DFT results

Compound, Space group, Case, measured, Method, Remark, Result
CrCoS2Br2, Pmm2, "2D form, 1-layer", -, DFT (LDA), -, largest local spin magnetic moment μ_spin 2.743 μB
In4SbAs3, P-43m, "neutral As-on-In antisite, 32-atom cell", -, DFT-PBEsol, -, average displacement of first-nearest-neighbor atoms away from the defect site -0.039 Å; largest atomic shift in the host crystal 0.178 Å
Sb2Se3, Pnma, "sheet, 2 layers", "bulk Sb2Se3 (orthorhombic, Pnma): smallest direct gap = 1.17 eV (298 K)", HSE06@PBE, -, calculated lowest direct bandgap 1.357 eV
ordered PbSe0.8Te0.2, R-3m, "(11-20) slab, slab thickness = 8.7 Å", -, DFT (r2SCAN), -, ionisation energy 4.89 eV
NiRuZrSi2, I-4m2, "neutral Si-site vacancy (V_Si), 25-atom supercell", -, DFT-PBE, -, density of states within about 0.4 eV of the Fermi energy 0.608 states/eV per atom
SnMgTiTe4, -, "Bi substituting for Sn in a sheet, 1 in 4", -, DFT-PBE, doubtful, work function φ 4.89 eV
cristobalite-type BAsO4, -, "(100) slab, slab thickness = 4.5 Å", -, PBE+D3, -, electron affinity 3.65 eV
ordered Sn0.125Si0.875, P-43m, "neutral Sn-site vacancy (V_Sn), 32-atom supercell", -, WC, "doubtful: the moment doesn't fit the electron count, so bands are partly filled on this k-mesh", total spin magnetic moment of the cell 0.645 μB; largest local spin magnetic moment μ_spin 0.038 μB
Janus PtSSe, P3m1, "sheet, 4 layers", -, DFT (r2SCAN), doubtful, density of states within about 0.2 eV of the Fermi energy 0.136 states/eV per atom
ordered ZnS0.75Se0.25, P3m1, "(11-20) slab, slab thickness = 3.8 Å", -, DFT (LDA), -, calculated lowest direct bandgap 2.995 eV
Ti2Nb2CN3, I4/mmm, -, -, MACE-MPA-0 (machine-learned potential), -, average volume per atom 10.3 Å³ per atom
NbMoN2, P3m1, "(11-20) surface, 5.8 Å film", -, DFT (r2SCAN), -, work function φ 3.82 eV
RbHgF3, Pm-3m, -, volume = 17.86 Å³/atom (diffraction), WC, -, average volume per atom 18.8 Å³ per atom
BN, Cmc2_1, "neutral B-site vacancy (V_B), +1% biaxial strain in the (11-20) plane, 32-atom supercell", -, DFT (LDA), -, total spin magnetic moment of the cell 2.969 μB; largest local spin magnetic moment μ_spin 0.341 μB
TaNb4N5, Amm2, "Cl substituting for N (site 5 of 5), 20% Cl", -, DFT-PBEsol, -, cell parameter a 2.864 Å; b 2.929 Å; cell parameter along the c axis 28.38 Å; mean dopant–neighbour distance over the 6 closest atoms 2.740 Å; change in average atomic volume 11.82 %
PbMg2O4, Fd-3m, -, -, DFT (r2SCAN), doubtful: it includes the strain energy of another functional's geometry, E_form -2.13 eV/atom
ordered Ge1.5Si1.5N4, C2, "neutral Si-site vacancy (V_Si) (site 1 of 2), relative to the pure elements, supercell of 28 atoms", -, rSCAN, doubtful: it includes the strain energy of another functional's geometry, formation energy E_f 10.22 eV
CuAl, R-3m, "substitutional Zn impurity at the Al site (Zn_Al), 1-in-16 replacement", -, DFT-PBEsol, -, substitutional energy 0.16 eV
ordered Mg0.5Zn0.5H2SeO5, P-1, -, -, HSE06@PBE, -, calculated bandgap energy 5.03 eV
NiW2, I4/mmm, "(110) slab, slab thickness = 9.0 Å", -, RPBE, -, density of states within about 0.2 eV of the Fermi energy 1.750 states/eV per atom
SnFe3, P6_3/mmc, "(0001) slab, slab thickness = 6.4 Å", -, DFT-PBE, -, magnetization M 1.70 μ_B/atom
Ti2Ag, I4/mmm, -, -, WC, -, density of states within about 0.2 eV of the Fermi energy 0.716 states/eV per atom; avg. Fermi velocity vF 3.329 10⁵ m/s
IrZr2, I4/mcm, -, -, DFT-PBEsol, -, average volume per atom 19.6 Å³ per atom
WMo2C3, P-6m2, "Nb substituting for Mo, 12.5% Nb", -, DFT (r2SCAN), -, cell parameter a 2.924 Å; cell parameter along the c axis 8.503 Å; mean dopant–neighbour distance over the 6 closest atoms 2.234 Å; change in average atomic volume 0.838 %